Computed values

crystal & space group & system & method & volume [Å³/atom] & expt. \\
\hline
Mg1 Zn1 & No. 187 & - & PET-OMAD-S (machine-learned potential) & 17.7 & - \\
chalcopyrite BeSiN$_2$ & - & under uniaxial strain of +2.4% in the [001] direction & GGA-PBE & 8.6 & unstrained BeSiN2 (Pna21): volume 8.36 Å³/atom (diffraction) \\
O4 Si1 Sn1 & No. 65 & - & MACE-MPA-0+D3(BJ) (machine-learned potential) & 10.1 & - \\
Al1 N3 Sc1 Y1 & No. 44 & - & PET-OMat-S (machine-learned potential) & 11.8 & - \\
RuSi2 & Fm-3m & - & MACE-MPA-0 (machine-learned potential) & 15.3 & - \\
wolframite NiWO$_4$ & - & under uniaxial strain of -3.6% in the [001] direction & r²SCAN & 10.5 & unstrained NiWO4 (P2/c): volume 10.65 Å³/atom (diffraction) \\
SrHfMn2Ga10 & Pmmm & - & MACE-MPA-0 (machine-learned potential) & 18.2 & - \\
Hf1 Se4 Zr1 & No. 166 & - & GGA-PBE & 22.7 & - \\
T′-phase Pr$_2$CuO$_4$ & - & 10 GPa & GGA-PBE & 12.6 & Pr2CuO4 (I4/mmm) at ambient pressure: volume 13.69 Å³/atom (diffraction) \\
Li1 Pd2 Sn1 & No. 225 & - & GGA-PBE & 16.0 & volume 15.36 Å³/atom (diffraction) \\
Ge1 Ni4 Si3 & No. 146 & ε$_{biax}$ = -1.2% in the (0001) plane & PET-OMat-S (machine-learned potential) & 11.8 & - \\
Mg3ZnO4 & P4/mmm & - & PBE+D3 & 9.5 & - \\
Mg14 Sn1 Zn1 & No. 38 & - & PET-OMat-S (machine-learned potential) & 22.3 & - \\
Ga4PAs3 & Amm2 & -1.5% biaxial strain in the (001) plane & GGA-PBEsol & 21.6 & - \\
Al2 Lu1 O6 Sc1 & No. 121 & - & r²SCAN & 9.6 & - \\
Ca1 Hf2 O6 Sr1 & No. 123 & - & SevenNet-l3i5 (machine-learned potential) & 14.0 & - \\
Cu1 Pt1 Sn2 & No. 164 & - & PET-OMat-S (machine-learned potential) & 20.1 & - \\
alpha-quartz SiO$_2$ & No. 154 & ε$_{biax}$ = +0.8% in the (0001) plane & r²SCAN & 12.8 & unstrained SiO2 (P3221): volume 12.56 Å³/atom (298 K, diffraction) \\
CuPt7 & Fm-3m & -0.5% uniaxial strain along [110] & GGA-PBEsol & 14.6 & unstrained CuPt7 (Fm-3m): volume 14.77 Å³/atom (diffraction) \\
hcp Sr & P63/mmc & - & PET-OMAD-S (machine-learned potential) & 52.1 & Sr (Fm-3m): volume 56.32 Å³/atom (diffraction) \\
Ge2 S1 Te1 & No. 160 & - & MACE-MPA-0 (machine-learned potential) & 24.7 & - \\
pyrite-type CuS$_2$ & - & P21 before optimization & PBE+D3(BJ) & 15.7 & volume 16.17 Å³/atom (diffraction) \\
RhCo3Ni4Al8 & P4/mmm & +1.2% uniaxial strain along [001] & DFT-LDA & 11.4 & - \\
Ag3Sb & Pmm2 & - & r²SCAN & 19.7 & volume 18.69 Å³/atom (diffraction) \\